First-principles data

crystal & symmetry & functional & remark & result & measured \\
\hline
Tl2O3 & Ia-3 & B3LYP & - & mean atomic volume 15.2 Å³/atom & volume = 14.61 Å³/atom (diffraction) \\
1T-platinum(IV) sulfide & - & optB88-vdW & - & lattice parameter a 3.598 Å; c-axis length 5.077 Å & a = 3.542, c = 5.043 Å (CdI2 type, single crystal) \\
cubic tricobalt tetroxide & - & BEEF-vdW & - & ΔH$_f$ -1.03 eV atom⁻¹ & formation enthalpy = -905.6 kJ/mol (298 K) \\
MgFe2O4 & Imma & r2SCAN meta-GGA & the highest of several in any direction; with HSE06's ε∞ & longitudinal optical phonon frequency at the Γ point 744 cm⁻¹ & - \\
siderite (ferrous carbonate) & - & rev-vdW-DF2 & - & ΔH$_f$ -1.27 eV atom⁻¹ & formation enthalpy = -740.57 kJ/mol, or -1.5351 eV/atom (siderite, 298 K) \\
C14 TiMn$_2$ & - & vdW-DF3-opt2 & - & magnetic moment per atom 0.00 μ_B/atom & - \\
cubic silicon pyrophosphate & Pa$\bar{3}$ & DFT (PBEsol) & without LO-TO splitting & highest Γ-point phonon frequency 1327 cm⁻¹ & highest zone-centre phonon = 1234 cm⁻¹ (cubic, polycrystal, Ag mode, Raman spectroscopy) \\
calcium magnesium orthosilicate olivine & - & rVV10 & - & incompressibility 105 GPa & bulk modulus = 113 GPa (monticellite, single crystal, pressure derivative assumed 4, static compression XRD) \\